{"compound": "SbSI", "space_group": "Pnma", "system": "relaxed from Pnma", "method": "HSE06@PBE", "calculated band gap E_g [eV]": 2.23, "experiment": "optical gap 1.95 eV (paraelectric, 300 K, optical absorption edge)"}
{"compound": "GeSi3", "space_group": "Pmc2_1", "system": "shear strain of +6.75% between the [001] and [100] directions", "method": "Tersoff (force field)", "min. optical phonon freq. at Γ (imag. as negative) [cm⁻¹]": 118.3}
{"compound": "Ti3Mn3InSb", "space_group": "Amm2", "method": "PET-OMat-S (machine-learned potential)", "ΔH_f [eV atom⁻¹]": -0.07}
{"compound": "Ba2CaZr3O9", "space_group": "Cmmm", "method": "PBEsol", "remark": "doubtful", "harmonic mean of the directional hole effective masses [m_0]": 1.242}
{"compound": "HfZrN2", "space_group": "P-3m1", "system": "P-3m1 order with 38% unlike pairs", "method": "PET-OMat-S (machine-learned potential)", "B_0 [GPa]": 237}
{"compound": "Zn2PH", "space_group": "P-6m2", "method": "r2SCAN+D3(BJ)", "V/N [Å^3/atom]": 15.7}
{"compound": "rock-salt AgBr", "space_group": "Fm-3m", "method": "AM05", "V/N [Å^3/atom]": 23.3, "experiment": "volume 24.04 Å³/atom (diffraction)"}
{"compound": "HfZrO4", "space_group": "R-3m", "method": "SCAN", "V/N [Å^3/atom]": 10.7}
{"compound": "pyrite-type SiAs2", "space_group": "Pa-3", "method": "PBEsol", "ΔH_f [eV atom⁻¹]": -0.01, "experiment": "SiAs2 (Pbam): formation enthalpy -11.1 kJ/mol (298 K, direct synthesis drop calorimetry)"}
{"compound": "C15 CaAl2", "space_group": "Fd-3m", "method": "PBEsol", "density of states N(E) averaged over approximately E_F ± 0.2 eV [states/eV per atom]": 0.455, "melting temperature T_m [K]": 1414, "experiment": "melting point 1353 K"}
{"compound": "AuTlSe2", "space_group": "I-4m2", "system": "+0.5% (001) biaxial strain", "method": "PBEsol", "density of states N(E) averaged over approximately E_F ± 0.2 eV [states/eV per atom]": 0.711, "avg. Fermi velocity v_F [10⁵ m/s]": 4.295, "E_strain [meV per atom]": 0.001, "mean in-plane stress σ_∥ (positive = tensile) [GPa]": 0.090}
{"compound": "LaLuIn2O6", "space_group": "R32", "method": "r²SCAN", "calculated smallest valence-to-conduction band gap at the same k-point [eV]": 3.435}
{"compound": "Ge5Si3", "space_group": "P3m1", "system": "+0.5% biaxial strain in the (0001) plane", "method": "PBE", "min. optical phonon freq. at Γ (imag. as negative) [cm⁻¹]": 56.35}
{"compound": "TaNbO5", "space_group": "Pm", "system": "+2% biaxial strain in the (010) plane", "method": "PBEsol", "calculated band gap E_g [eV]": 1.99}
{"compound": "Ga2AlN3", "space_group": "P3m1", "system": "+1.2% uniaxial deformation along [11-20]", "method": "LDA", "V/N [Å^3/atom]": 10.8}
{"compound": "HfZrS2Se2", "system": "sheet, +0.75% biaxial strain in its plane", "method": "PBE0@PBE", "calculated band gap E_g [eV]": 2.36}
{"compound": "BaSrMgTeO6", "space_group": "F-43m", "method": "PBE+D3(BJ)", "V/N [Å^3/atom]": 13.4}
{"compound": "Gd2NiAl3", "space_group": "P63/mmc", "method": "PBE+U", "unit-cell parameter a [Å]": 5.592, "lattice parameter c [Å]": 8.574}
{"compound": "Na3LiBr4", "space_group": "P-43m", "method": "PW91", "ν_VRH": 0.449, "longitudinal sound velocity v_l (polycrystalline) [km s⁻¹]": 2.572, "polycrystalline shear wave velocity [km s⁻¹]": 0.783, "Θ_D (elastic) [K]": 82.08}
{"compound": "GaAlO3", "space_group": "Cm", "system": "+2% uniaxial deformation along [001], cell otherwise fixed", "method": "PBEsol", "calculated smallest valence-to-conduction band gap at the same k-point [eV]": 3.137, "experiment": "GaAlO3 (alloy, R-3c): band gap 6.45 eV (film, XPS energy-loss onset)"}
{"compound": "Cs2GeI6", "space_group": "Fm-3m", "method": "PBE", "remark": "doubtful", "elastic stiffness c11 [GPa]": 14.11, "elastic stiffness c12 [GPa]": 14.42, "elastic stiffness c44 [GPa]": 7.94}
{"compound": "AgNaO", "space_group": "P4/mmm", "system": "at a pressure of 2.5 GPa", "method": "PET-MAD-S 1.6 (machine-learned potential)", "V/N [Å^3/atom]": 14.7, "experiment": "AgNaO (I-4m2) at ambient pressure: volume 17.37 Å³/atom (diffraction)"}
{"compound": "β-quartz SiO2", "method": "PBE0@PBE", "calculated smallest valence-to-conduction band gap at the same k-point [eV]": 8.332, "experiment": "SiO2 (P42/mnm): optical gap 8.75 eV (single crystal, 290 K, optical absorption threshold)"}
{"compound": "BaSrHf2O6", "space_group": "P4/mmm", "method": "HSE06@PBE", "calculated band gap E_g [eV]": 5.45}